DFT results

zinc blende CdS (F-43m, #216) by LAK -> V/N 26.6 Å³ per atom [expt.: volume 24.81 Å³/atom (diffraction)]
ScGaN2 (P3m1, #156), +1% equibiaxial strain in (0001) by MACE-MPA-0 (machine-learned potential) -> strain energy per atom 1.402 meV per atom, avg. in-plane stress (+ = tension) 1.683 GPa